NaCl-type lithium bromide | AM05 | cell volume per atom: 20.5 Å^3/atom [measured: volume 20.81 Å³/atom (diffraction)]